Computed values

According to DFT-PBE, SiO2 (P6222) has a volume of 14.0 Å³/atom. As measured, it has a volume of 13.23 Å³/atom (diffraction).
At the DFT-PBE level, PbTaS₂ (P6₃/mmc) shows a volume of 22.1 Å³/atom.